DFT results

compound; space group; system; functional; remark; result; expt.
W3MoRu12; Pmm2; neutral Ru vacancy (site 2 of 8), 32-atom cell, from the pure elements; r2SCAN+SOC; doubtful: it includes the strain energy of another functional's geometry; formation energy E_f 2.73 eV; -
CaZnSn; Pnma; (001) surface, 15.9 Å film; GGA-PBEsol; -; average DOS within approximately ±0.2 eV of the Fermi level 0.305 states/eV per atom; -
orthorhombic ordered Sn0.5Si0.125Ge0.375; Pmm2, No. 25; neutral point defect V_Sn (site 4 of 4), 32-atom cell; GGA-PBEsol; -; average DOS within approximately ±0.4 eV of the Fermi level 0.237 states/eV per atom; -
trigonal CN2Nb2Zr; P-3m1, No. 164; point defect Hf_Zr, 1 in 4; r2SCAN+rVV10; -; ΔE_sub 0.02 eV; -
trigonal Al3Ge2RuZr3; P31m, No. 157; point defect In_Ge, 1 in 6; BEEF-vdW; -; average DOS within approximately ±0.4 eV of the Fermi level 0.550 states/eV per atom; -
cubic perovskite FeO3Sr; Pm-3m, No. 221; -; HSE; -; atomic volume 11.3 A^3/atom; -
HMnNiO3; Cmc21; Al substituting for Mn, 1 in 4; GW (G₀W₀@r2SCAN); -; "calculated width of the largest electronic gap close to EF 3.450 eV; calculated energy of the lowest unoccupied state relative to the highest occupied state 3.450 eV"; -
hexagonal As3GeRh6Sr; P-6m2, No. 187; point defect P_As, 1 in 9; GGA-PBEsol; -; ΔE_sub -0.48 eV; -
pyrite-type O2Rh; -; -; r²SCAN; -; ΔEf -0.89 eV/atom; O2Rh (P42/mnm): formation enthalpy -244.9 kJ/mol (powder, 298.15 K, solid-state EMF cell)
monoclinic Cd6SSe2Te3; Cm, No. 8; neutral point defect V_Cd (site 6 of 6), 36-atom cell, from the pure elements; HSE; doubtful: it includes the strain energy of another functional's geometry; formation energy E_f 3.81 eV; -
monoclinic AgAu9Cu8; Cm, No. 8; far pair; r2SCAN+rVV10; -; average DOS within approximately ±0.4 eV of the Fermi level 0.295 states/eV per atom; -
rhombohedral CdSe4TeZn4(11-20) surface; R3m, No. 160; 4.1 Å film; HSE; -; "mean distance to the closest neighbouring atom 2.429 Å; slab thickness d between the centres of the outermost atoms 3.207 Å; shortest interatomic distance 2.380 Å"; -
In2GaP3; Pmm2; -; GGA-PBEsol; -; "a-axis lattice constant 4.046 Å; lattice parameter b 12.16 Å; lattice constant c 5.737 Å"; -
In2Ga5P4As3; Cm; neutral P vacancy (site 3 of 4), 28-atom cell, from the pure elements; r²SCAN; -; formation energy E_f 3.90 eV; -
tetragonal Co2PdTi2(100) surface; P4/mbm, No. 127; 13.5 Å film; BEEF-vdW; -; average DOS within approximately ±0.2 eV of the Fermi level 1.000 states/eV per atom; -
rhombohedral B2Ga3P5; R3m, No. 160; -; r²SCAN; -; "a-axis lattice constant 3.602 Å; lattice constant c 44.67 Å"; -
Zr7TaCo2Ni2; Cmm2; -; MACE-MPA-0 (machine-learned potential); -; incompressibility 132 GPa; -
Y2Sc3In2N7; R3m; Lu substituting for Sc (site 3 of 3), 1 in 9; TPSSh; -; "calculated width of the largest electronic gap close to EF 1.361 eV; calculated energy of the lowest unoccupied state relative to the highest occupied state 1.361 eV"; -
rhombohedral Mo2Ti2V(0001) surface; R-3m, No. 166; 13.5 Å film; HSEsol; -; average DOS within approximately ±0.2 eV of the Fermi level 0.826 states/eV per atom; -
monoclinic Au2Cu3Sn; C2, No. 5; -; HSE; -; average DOS within approximately ±0.4 eV of the Fermi level 0.225 states/eV per atom; -
BaB2VO6; R-3; -; TASK; -; maximum spin magnetic moment on a single atom 1.110 Bohr magnetons; -
tetragonal CaTiO3; I4/mcm; -; r²SCAN; -; atomic volume 11.2 A^3/atom; volume 11.76 Å³/atom (298 K, diffraction)
monoclinic B2C8CuN8; C2/m, No. 12; 2D sheet, 1 layer; HSEsol; -; ionization energy 10.69 eV; -
cubic Cu4O8Pd; F-43m, No. 216; -; MACE-MPA-0 (machine-learned potential); -; "Voigt–Reuss–Hill shear modulus 11.74 GPa; Hill Young's modulus EH 34.08 GPa; elastic stiffness constant C11 121.1 GPa; elastic stiffness constant C12 115.8 GPa; elastic stiffness constant C44 27.72 GPa; highest Γ-point phonon frequency of the simulation cell 523.2 cm-1"; -
Mo2Sn3Te10; C2/m; -; PBEsol+DMFT; -; "max. long-lived d moment (PM state) 0.422 Bohr magnetons; max. d-shell μ_inst 1.876 Bohr magnetons; quasiparticle mass renormalisation 1.201"; -
Nb15Rh; Pm-3m; Ta substituting for Nb (site 4 of 4), 1 in 30; PET-MAD-S 1.6 (machine-learned potential); -; ΔE_sub -0.03 eV; -
monoclinic AsGa3P2; Cc, No. 9; neutral point defect As_P (site 1 of 2), 36-atom cell, from the pure elements; WC; doubtful: it includes the strain energy of another functional's geometry; formation energy E_f 0.22 eV; -
rhombohedral In4MgNi2(11-20) surface; R-3m, No. 166; 10.7 Å film; r2SCAN+rVV10; -; electron work function 4.29 eV; -
triclinic SeTi3; P1, No. 1; -; GGA-PBEsol; doubtful: it relaxed to a cell whose proportions differ from the given one's by over 8%; average DOS within approximately ±0.4 eV of the Fermi level 0.869 states/eV per atom; -
CaAu2GaAl; P4/nmm; (100) surface, 8.6 Å film; optPBE-vdW; doubtful: it includes the strain energy of another functional's geometry; surface formation energy 0.92 J/m^2; -
orthorhombic Ag2Al8Cu3; Cmmm, No. 65; -; HSE; -; calculated bandgap 0.00 eV; -
monoclinic ordered Cs0.5K0.5O; C2/c, No. 15; neutral point defect V_Cs, 32-atom cell; DSH; -; net μ_spin per cell 1 Bohr magnetons; -